formula & symmetry & case & theory & remark & result & experiment \\
\hline
Ba2BiNbO6 & I4/m & neutral Nb-on-Bi antisite, 40-atom cell, from the pure elements & DFT-PBEsol & - & formation energy E$_{f}$ -2.5 eV & - \\
SbAsTe$_{3}$ & C2/m, No. 12 & free-standing 2D crystal, 1L nanosheet & rVV10 & - & energy of cleavage 0.5 J m-2 & - \\
Hf2TaSSe5 & P3m1 & - & HSE06+D3(BJ) & - & density of states within about 0.4 eV of the Fermi energy 0.215 states/eV per atom & - \\
Hf3Se4Te2 & C2/m & sheet, 1 layer & rVV10 & - & electron affinity (EA) 4.9 eV & - \\
Bi$_{2}$Te$_{3}$ & Cm, No. 8 & - & rVV10 & - & volume per atom 37 Å3/atom & Bi2Te3 (R-3m): volume = 33.95 Å³/atom (diffraction) \\
Zn$_{2}$Ag$_{2}$Ca & I4/mmm, No. 139 & - & PET-MAD-S 1.6 (machine-learned potential) & - & polycrystalline shear modulus in the Voigt-Reuss-Hill approximation 13.58 GPa; Young's modulus (Voigt–Reuss–Hill average) 37.69 GPa; second-order elastic constant C$_{11}$ 66.26 GPa; second-order elastic constant C$_{12}$ 41.77 GPa; second-order elastic constant C$_{13}$ 58.44 GPa; second-order elastic constant C$_{33}$ 80.16 GPa & - \\
Zn$_{2}$AuCa(001) slab & Cmcm, No. 63 & t$_{film}$ = 10.2 Å & DFT (r2SCAN) & - & mean nearest-neighbour (NN) spacing 2.671 Å; film thickness measured between the outermost atomic centers 9.113 Å; shortest interatomic distance 2.511 Å & - \\
Mg2Cd3STe4 & Cm & Cu substituting for Cd (site 1 of 3), 1 in 9 & DFT (r2SCAN) & - & unit-cell parameter a 14.87 Å; b 4.435 Å; unit-cell edge length c 10.98 Å; average bond length at the dopant site (4 nearest neighbors) 2.538 Å; relative variation of the volume per atom -2.181 % & - \\
VNaCs$_{2}$F$_{6}$ & R$\bar{3}$m, No. 166 & - & DFT (r2SCAN) & - & highest spin magnetic moment among all atomic sites 1.677 μB & - \\
Al$_{3}$TiN$_{4}$ & I4/mmm, No. 139 & neutral Al vacancy (site 1 of 2), periodic cell with 40 atoms & DFT-PBEsol & - & density of states within about 0.4 eV of the Fermi energy 0.206 states/eV per atom & - \\
Fe11Si & Cmmm & (010) surface, 17.7 Å film & DFT (r2SCAN) & - & total magnetic moment per atom 2.4 μB/atom & - \\
pyrite-type PdN$_{2}$ & - & As replacing N, substituted fraction x = 1/32 & DFT (r2SCAN) & - & unit-cell parameter a 5.079 Å; avg. dopant–NN distance 1.739 Å; relative variation of the volume per atom 3.805 % & - \\
Hf2Pt2Se3Te5 & P1 & Fe substituting for Pt (site 2 of 2), 1 in 4 & rVV10 & - & density of states within about 0.4 eV of the Fermi energy 0.369 states/eV per atom; spin polarisation near the Fermi level -26.22 %; total spin magnetic moment of the cell 1.393 μB; highest spin magnetic moment among all atomic sites 1.485 μB & - \\
YTiNbIr2 & I-4m2 & (100) surface, 8.6 Å film & DFT (r2SCAN) & - & surface energy 2.0 J m-2 & - \\
ordered GaSe$_{0.5}$S$_{0.5}$ & - & free-standing 2D crystal & DFT-PBEsol & - & electron affinity (EA) 3.7 eV & - \\
InAu & - & thin film exposing the (001) face, thickness ≈ 13 Å, Pd substituted for the outermost In & DFT-PBEsol & doubtful & density of states within about 0.2 eV of the Fermi energy 0.296 states/eV per atom & - \\
GeO$_{2}$ & - & thin film exposing the (001) face, thickness: approx. 10 Å & DFT-PBEsol & - & theoretical minimum vertical band gap 2.571 eV & - \\
Ga$_{2}$AlIn$_{3}$P$_{6}$ & Cm, No. 8 & - & r²SCAN+rVV10 & - & ΔH$_{f}$ -0.4 eV/atom & - \\
CuAu$_{2}$Ta(110) slab & P4/mmm, No. 123 & t$_{film}$ = 8.2 Å & hybrid DFT (HSE06) & - & density of states within about 0.2 eV of the Fermi energy 0.514 states/eV per atom & - \\
AuPd$_{2}$Ca$_{4}$ & R$\bar{3}$m, No. 166 & neutral Pd vacancy, periodic cell with 28 atoms & DFT (r2SCAN) & - & density of states within about 0.4 eV of the Fermi energy 0.523 states/eV per atom & - \\
Zr6CuTe2 & P31m & Se substituting for Te, 1 in 12 & DFT (r2SCAN) & - & density of states within about 0.4 eV of the Fermi energy 0.609 states/eV per atom & - \\
CuNiHfMg & F$\bar{4}$3m, No. 216 & - & DFT-PBEsol & - & density of states within about 0.4 eV of the Fermi energy 0.655 states/eV per atom & - \\
VNiO$_{4}$(001) slab & C2/m, No. 12 & t$_{film}$ = 12.0 Å & HISS & - & total magnetic moment per atom 0.2 μB/atom & - \\
Cs2Mn3Te4 & Ibam & As substituting for Te, 1 in 16 & DFT (LDA) & not the ground state; doubtful: the moment doesn't fit the electron count, so bands are partly filled on this k-mesh & total spin magnetic moment of the cell 58.64 μB; highest spin magnetic moment among all atomic sites 4.620 μB & - \\